| Formula | Symmetry | Case | Method | Remark | Result | measured |
|---|---|---|---|---|---|---|
| Cs₂LiVO₄ | I4̄ | - | DFT-r2SCAN | - | enthalpy of formation -2.41 eV atom⁻¹ | - |
| YNi₄Sn | F4̄3m | double counting: fixed, kelvin: 600 | PBEsol+DMFT at 600 K with a fixed double counting, paramagnetic | - | PM-state E_gap (DMFT) 0.0 eV; mass enhancement m*/m from DFT+DMFT 1.5; coefficient of the T-linear electronic heat capacity per formula unit in DMFT 19.7 mJ/(mol K²); largest dynamically screened local magnetic moment along a single axis in the paramagnetic phase (DMFT) 0.1 Bohr magnetons; largest instantaneous local magnetic moment along one axis from DMFT 1.01 Bohr magnetons | - |
| La₂Y₃P₄ | R3̄m | - | DFT-r2SCAN | - | enthalpy of formation -1.62 eV atom⁻¹ | - |
| AgVWO₆ | Cm | - | DFT-r2SCAN | - | net spin moment 0.00 μ_B/atom | - |
| Ca₂MgS₃ | P3̄m1 | - | r²SCAN+rVV10 | - | modulus of rigidity (G) 44.9 GPa; tensile modulus 111 GPa | - |
| La₂Ti₂Ge₂O₁₁ | Cm | - | DFT-r2SCAN | - | mean atomic volume 11.6 Å³/atom | - |
| Eu₂BN₂I | R3̄m | - | DFT-r2SCAN | the magnetic order is undecided | net spin moment 2.33 μ_B/atom | - |
| ScTiNi₂Si₂ | Pmn2₁ | - | DFT-r2SCAN | - | bulk modulus K 161 GPa | - |
| ordered Sn₀.₅Ge₀.₅S | Pmc2₁ | - | G0W0 from r²SCAN | - | min. Eg^dir (G0W0, r2SCAN start) 2.00 eV; energy of the minimum direct gap above Eg in r²SCAN-based G₀W₀ 0.46 eV | - |
| Lu2I2BrCl3 | C2 | - | r²SCAN+rVV10 | - | mean atomic volume 44.2 Å³/atom | - |
| PbI2 | P42/nmc | - | DFT-PBE | - | enthalpy of formation -0.56 eV atom⁻¹ | PbI2 (trigonal, P-3m1): formation enthalpy -175.5 kJ/mol (298 K) |
| Ba₂MgO₃ | Cmc2₁ | - | DFT-r2SCAN | - | enthalpy of formation -2.76 eV atom⁻¹ | - |
| Mn2O3 | C2/c | double counting: following, kelvin: 600 | PBEsol+DMFT at 600 K, paramagnetic | - | calculated energy gap of the paramagnetic state from dynamical mean-field theory 1.3 eV; largest dynamically screened local magnetic moment along a single axis in the paramagnetic phase (DMFT) 3.9 Bohr magnetons; largest instantaneous local magnetic moment along one axis from DMFT 3.97 Bohr magnetons | Mn2O3 (ζ, perovskite, P-1): band gap 0.45 eV (direct) |
| Fe₂SbO₆ | P4̄2₁m | - | DFT-r2SCAN | - | mean atomic volume 10.7 Å³/atom | - |
| Be₂UZrN₄ | I4̄ | - | DFT-r2SCAN | - | maximum local moment m_max 1.46 Bohr magnetons; μ0M 0.27 T; energy gain of the FM state over the most stable alternative spin configuration 6 meV per magnetic atom | - |
| TlNbO₄ | P2/c | - | r²SCAN+rVV10 | - | modulus of rigidity (G) 50 GPa; tensile modulus 136 GPa | - |
| Nb3O2 | P4/mmm | - | DFT-r2SCAN | - | crystallographic density Dx 7.10 g/cm³; E_coh 6.53 eV atom⁻¹; density of states at the Fermi energy 0.581 per eV per atom | - |
| GeH₃Cl | Cmc2₁ | - | r²SCAN+D4 | - | net spin moment 0.00 μ_B/atom | - |
| CaFe₂O₄ | R3m | - | DFT-r2SCAN | - | crystallographic density Dx 4.26 g/cm³; formation energy ΔEcp relative to the most competing phases 126 meV atom⁻¹; E_coh 5.29 eV atom⁻¹ | CaFe2O4 (Pnma): density 4.68 g/cm³ |
| Cs₃TaS₄ | Cmc2₁ | - | DFT-PBE | - | mean atomic volume 38.8 Å³/atom | Cs3TaS4 (Pnma): volume 35.46 Å³/atom (153 K, diffraction) |
| Ti₄B₆N | R3̄m | ISPIN = 1 | DFT-PBE | - | mean atomic volume 8.8 Å³/atom | - |
| K₂LiAlSb₂ | Ibam | - | DFT-PBE | - | mean atomic volume 30.6 Å³/atom | - |
| Tl₂(BF₄)F | I4̄2m | - | DFT-HSE06 | - | calculated minimum direct band gap 3.53 eV | - |
| Zr8Mo4O16(PO5)(PO4)7 | P1 | - | r²SCAN+U | - | mean atomic volume 16.4 Å³/atom | - |
| CaMgPN₃ | Cc | - | DFT-r2SCAN | - | net spin moment 0.00 μ_B/atom | - |
| 1T-HfS2 | P-3m1 | - | r²SCAN+rVV10 | - | crystallographic density Dx 6.00 g/cm³; formation energy ΔEcp relative to the most competing phases -87 meV atom⁻¹; E_coh 6.09 eV atom⁻¹ | density 6.03 g/cm³ |
| PdCl2 | C2/m | - | r²SCAN+rVV10 | - | enthalpy of formation -0.67 eV atom⁻¹ | PdCl2 (phase not stated): formation enthalpy -41 kcal/mol (298 K) |
| YScSe3 | Pnma | - | r²SCAN+rVV10 | - | calculated band-gap energy 0.36 eV | - |
| PrFeRu₃Si₄ | I4/mmm | - | DFT-r2SCAN | - | mean atomic volume 14.7 Å³/atom | - |
| FeTiO3 | Cc | - | r²SCAN+U+rVV10 | - | maximum local moment m_max 3.39 Bohr magnetons; μ0M 0.00 T; energy gain of the FM state over the most stable alternative spin configuration -23.7 meV per magnetic atom | FeTiO3 (R-3): ordered moment 4 μB (for Fe, approximate, neutron diffraction) |
| Co₄Ga₃Ge | R3 | - | DFT-r2SCAN | - | crystallographic density Dx 8.82 g/cm³; formation energy ΔEcp relative to the most competing phases 50 meV atom⁻¹; E_coh 4.03 eV atom⁻¹; density of states at the Fermi energy 0.77 per eV per atom | - |
| KGaSn₂Se₆ | P1 | - | r²SCAN+rVV10 | - | crystallographic density Dx 4.58 g/cm³; formation energy ΔEcp relative to the most competing phases 29 meV atom⁻¹; E_coh 3.40 eV atom⁻¹ | - |